* AgBiP2S6 (P-1), on the r2SCAN+rVV10 structure: r²SCANh calculated minimum vertical gap between the valence and conduction bands 2.15 eV; vs measured: band gap = 1.7 eV (powder, 295 K, diffuse reflectance)
* α-Cd$_{3}$As$_{2}$ (I4$_{1}$/acd, No. 142): r²SCAN0 calculated minimum vertical gap between the valence and conduction bands 0.86 eV; vs measured: optical gap = 0.2 eV (5 K, infrared reflectivity)
* Tl$_{6}$SI$_{4}$ (P4/mnc, No. 128), on the r2SCAN+rVV10 structure: PBEsol-1/2 calculated minimum vertical gap between the valence and conduction bands 2.79 eV; vs measured: band gap = 2.04 eV (direct)
* Bi12GeO20 (I23), on the r2SCAN structure: QSGW with the vertex calculated minimum vertical gap between the valence and conduction bands 4.83 eV